Simulation summary

orthorhombic MoPt2 (space group No. 71) by PBE -> unit cell dimension a 2.780 angstrom, b-axis length 3.973 angstrom, c lattice constant 8.357 angstrom, density 17.49 g cm⁻³, nearest-neighbor distance averaged over all atoms 2.746 angstrom, minimum distance from Pt to its nearest neighbors 2.729 angstrom [measured: a = 2.765, b = 3.938, c = 8.296 Å (diffraction, on the paper's own axes)]
hexagonal BaMg2 (space group No. 194) by LDA -> unit cell dimension a 6.452 angstrom, c lattice constant 10.28 angstrom, density 3.331 g cm⁻³, nearest-neighbor distance averaged over all atoms 3.323 angstrom [measured: a = 6.649, c = 10.676 Å (MgZn2 type (C14))]
trigonal Hf4ZrNbN6 (space group No. 156), -1.5% equibiaxial strain in (0001) by r2SCAN -> unit cell dimension a 3.137 angstrom, c lattice constant 15.88 angstrom, density 12.05 g cm⁻³, nearest-neighbor distance averaged over all atoms 2.225 angstrom, minimum distance from Nb to its nearest neighbors 2.254 angstrom, first-shell Nb bond distance (max.) 2.254 angstrom
monoclinic HfWO4 (space group No. 4) by r2SCAN -> unit cell dimension a 5.020 angstrom, b-axis length 4.893 angstrom, c lattice constant 5.426 angstrom, density 10.90 g cm⁻³, nearest-neighbor distance averaged over all atoms 2.051 angstrom, cell angle beta (conventional cell) 102.9 deg
zinc-blende ZnSe (space group No. 216), -1% axial strain in the [111] direction by PBEsol -> unit cell dimension a 5.629 angstrom, density 5.377 g cm⁻³, nearest-neighbor distance averaged over all atoms 2.432 angstrom, minimum distance from Se to its nearest neighbors 2.432 angstrom, first-shell Se bond distance (max.) 2.439 angstrom, mean lateral strain ε_lat 0.253 % [measured: unstrained ZnSe (cubic, F-43m): a = 5.667 Å, density 5.266 g/cm³ (300 K)]
monoclinic In3NPAs (space group No. 8), -0.8% axial strain in the [001] direction by PBE -> unit cell dimension a 13.49 angstrom, b-axis length 4.051 angstrom, c lattice constant 5.636 angstrom, density 5.509 g cm⁻³, nearest-neighbor distance averaged over all atoms 2.344 angstrom, minimum distance from P to its nearest neighbors 2.552 angstrom
willemite-II Si3N4, -1.5% equibiaxial strain in (111) by PBE -> unit cell dimension a 6.438 angstrom, density 3.493 g cm⁻³, nearest-neighbor distance averaged over all atoms 1.738 angstrom, minimum distance from Si to its nearest neighbors 1.736 angstrom, first-shell Si bond distance (max.) 1.750 angstrom, lattice strain perpendicular to the (111) planes 0.669 % [measured: unstrained Si3N4 (phase not stated): density 3.2 g/cm³]
Rb2Ca2AsSb (space group P4mm), +0.5% biaxial strain in the (001) plane by PBEsol -> unit cell dimension a 5.240 angstrom, c lattice constant 8.121 angstrom, density 3.335 g cm⁻³, nearest-neighbor distance averaged over all atoms 3.199 angstrom, minimum distance from Ca to its nearest neighbors 2.965 angstrom, first-shell Ca bond distance (max.) 3.121 angstrom
trigonal NaFeS2O8 (space group No. 164) by PBE+U -> unit cell dimension a 5.153 angstrom, c lattice constant 6.917 angstrom
monoclinic Ni2Se3O8 (space group No. 15) by PBE+U -> unit cell dimension a 12.56 angstrom, b-axis length 5.292 angstrom, c lattice constant 11.53 angstrom, cell angle beta (conventional cell) 100.5 deg
hexagonal GeC (space group No. 194) by rev-vdW-DF2 -> unit cell dimension a 3.233 angstrom, c lattice constant 7.174 angstrom, density 4.328 g cm⁻³, nearest-neighbor distance averaged over all atoms 1.867 angstrom
Zr5C2N3 (space group R-3m) by r2SCAN -> unit cell dimension a 3.282 angstrom, c lattice constant 40.17 angstrom, density 6.941 g cm⁻³, nearest-neighbor distance averaged over all atoms 2.305 angstrom, minimum distance from C to its nearest neighbors 2.306 angstrom, first-shell C bond distance (max.) 2.315 angstrom
monoclinic Nb2AsP (space group No. 7), -2.25% equibiaxial strain in (001) by PBE -> unit cell dimension a 4.715 angstrom, b-axis length 4.714 angstrom, c lattice constant 6.377 angstrom, density 7.356 g cm⁻³, nearest-neighbor distance averaged over all atoms 2.543 angstrom, minimum distance from As to its nearest neighbors 2.556 angstrom
tetragonal Zn2STe (space group No. 115), -1.5% equibiaxial strain in (110) by PBE -> unit cell dimension a 4.125 angstrom, c lattice constant 5.710 angstrom, density 4.967 g cm⁻³, nearest-neighbor distance averaged over all atoms 2.462 angstrom, minimum distance from Zn to its nearest neighbors 2.411 angstrom, first-shell Zn bond distance (max.) 2.614 angstrom
rhombohedral K2Li2AsBr (space group No. 160) by PBEsol -> unit cell dimension a 5.080 angstrom, c lattice constant 26.26 angstrom, density 2.096 g cm⁻³, nearest-neighbor distance averaged over all atoms 2.874 angstrom, minimum distance from Br to its nearest neighbors 3.174 angstrom, first-shell Br bond distance (max.) 3.347 angstrom
trigonal MnWSb2 (space group No. 164) by PBE -> unit cell dimension a 4.200 angstrom, c lattice constant 5.485 angstrom, density 9.557 g cm⁻³, nearest-neighbor distance averaged over all atoms 2.763 angstrom, minimum distance from Sb to its nearest neighbors 2.784 angstrom, first-shell Sb bond distance (max.) 2.787 angstrom
monoclinic PtPdNi2Ge4 (space group No. 6) by PBEsol -> unit cell dimension a 5.541 angstrom, b-axis length 3.523 angstrom, c lattice constant 5.964 angstrom, density 10.12 g cm⁻³, nearest-neighbor distance averaged over all atoms 2.394 angstrom, cell angle beta (conventional cell) 90.06 deg
monoclinic Ti8Si5Ge3 (space group No. 10), +2% axial strain in the [001] direction by PBEsol -> unit cell dimension a 4.296 angstrom, b-axis length 3.588 angstrom, c lattice constant 15.40 angstrom, density 5.201 g cm⁻³, nearest-neighbor distance averaged over all atoms 2.620 angstrom, minimum distance from Si to its nearest neighbors 2.588 angstrom
tetragonal PbAl2ZrO6 (space group No. 123) by PBEsol -> unit cell dimension a 3.693 angstrom, c lattice constant 7.468 angstrom, density 7.310 g cm⁻³, nearest-neighbor distance averaged over all atoms 1.989 angstrom, minimum distance from Pb to its nearest neighbors 2.612 angstrom, first-shell Pb bond distance (max.) 2.825 angstrom
monoclinic CoGe, +1.5% equibiaxial strain in (001) by PBE -> unit cell dimension a 11.91 angstrom, b-axis length 3.818 angstrom, c lattice constant 4.890 angstrom, density 7.973 g cm⁻³, nearest-neighbor distance averaged over all atoms 2.413 angstrom, minimum distance from Ge to its nearest neighbors 2.401 angstrom [measured: CoGe (C2/m): a = 11.65, b = 3.807, c = 4.945 Å (on the paper's own axes); unstrained CoGe (Ni3Sn4 type, C2/m): density 8.24 g/cm³ (pycnometric)]
rhombohedral Sc2InGaO6 (space group No. 146), 75% unlike-species pairs, R3 ordering by PBE -> unit cell dimension a 5.330 angstrom, c lattice constant 14.38 angstrom, density 5.216 g cm⁻³, nearest-neighbor distance averaged over all atoms 2.038 angstrom
tetragonal ZrNiAuIn (space group No. 99) by PBE -> unit cell dimension a 3.376 angstrom, c lattice constant 6.521 angstrom, density 10.31 g cm⁻³, nearest-neighbor distance averaged over all atoms 2.818 angstrom
cubic Mg4VN4 (space group No. 215) by PBEsol -> unit cell dimension a 4.777 angstrom, density 3.111 g cm⁻³, nearest-neighbor distance averaged over all atoms 2.044 angstrom, minimum distance from N to its nearest neighbors 1.993 angstrom, first-shell N bond distance (max.) 2.144 angstrom
PtPdSi2 (space group Pmn21), -1% biaxial strain in the (001) plane by LDA -> unit cell dimension a 3.491 angstrom, b-axis length 5.487 angstrom, c lattice constant 6.018 angstrom, density 10.30 g cm⁻³, nearest-neighbor distance averaged over all atoms 2.409 angstrom, minimum distance from Pd to its nearest neighbors 2.403 angstrom
orthorhombic BaSi6N8 (space group No. 44) by r2SCAN -> unit cell dimension a 7.935 angstrom, b-axis length 9.353 angstrom, c lattice constant 4.840 angstrom, density 3.864 g cm⁻³, nearest-neighbor distance averaged over all atoms 1.783 angstrom, minimum distance from Si to its nearest neighbors 1.667 angstrom [measured: a = 7.932, b = 9.344, c = 4.836 Å (powder X-ray diffraction, on the paper's own axes)]
orthorhombic Sb2O3 (space group No. 56), +3% equibiaxial strain in (001) by PBEsol -> unit cell dimension a 5.051 angstrom, b-axis length 12.63 angstrom, c lattice constant 5.365 angstrom, density 5.658 g cm⁻³, nearest-neighbor distance averaged over all atoms 2.018 angstrom, minimum distance from Sb to its nearest neighbors 2.006 angstrom [measured: Sb2O3 (Pccn): a = 4.911, b = 12.464, c = 5.412 Å (diffraction, on the paper's own axes); unstrained Sb2O3 (valentinite, Pccn): density 5.76 g/cm³ (298 K)]
B2 WMo, CsCl-type before relaxation by PBEsol -> unit cell dimension a 3.141 angstrom, density 14.99 g cm⁻³, nearest-neighbor distance averaged over all atoms 2.721 angstrom, minimum W–neighbor distance d_min 2.721 angstrom
hexagonal WMoRu6 (space group No. 187) by PBEsol -> unit cell dimension a 5.440 angstrom, c lattice constant 4.317 angstrom, density 13.30 g cm⁻³, nearest-neighbor distance averaged over all atoms 2.669 angstrom
tetragonal ZrMoO5 (space group No. 107), external pressure of 5 GPa by PBEsol -> unit cell dimension a 5.250 angstrom, c lattice constant 9.420 angstrom, density 3.418 g cm⁻³, nearest-neighbor distance averaged over all atoms 1.838 angstrom, average of the 5 shortest interatomic distances from the Zr site 1.994 angstrom
orthorhombic Pt5Ga3 (space group No. 65), external pressure of 5 GPa by PBE -> unit cell dimension a 7.485 angstrom, b-axis length 8.017 angstrom, c lattice constant 3.968 angstrom, density 16.52 g cm⁻³, nearest-neighbor distance averaged over all atoms 2.617 angstrom, minimum distance from Pt to its nearest neighbors 2.524 angstrom [measured: Pt5Ga3 (Cmmm): a = 7.44, b = 8.031, c = 3.948 Å (diffraction, on the paper's own axes)]
monoclinic GeSi3O8 (space group No. 5), external pressure of 8 GPa by PBEsol -> unit cell dimension a 6.561 angstrom, b-axis length 6.530 angstrom, c lattice constant 6.288 angstrom, density 3.512 g cm⁻³, nearest-neighbor distance averaged over all atoms 1.629 angstrom, minimum distance from Si to its nearest neighbors 1.614 angstrom
trigonal Ge2SbGaTe5 (space group No. 156), external pressure of 2 GPa by rev-vdW-DF2 -> unit cell dimension a 4.145 angstrom, c lattice constant 16.39 angstrom, density 6.637 g cm⁻³, nearest-neighbor distance averaged over all atoms 2.902 angstrom, minimum distance from Ge to its nearest neighbors 2.910 angstrom, first-shell Ge bond distance (max.) 2.952 angstrom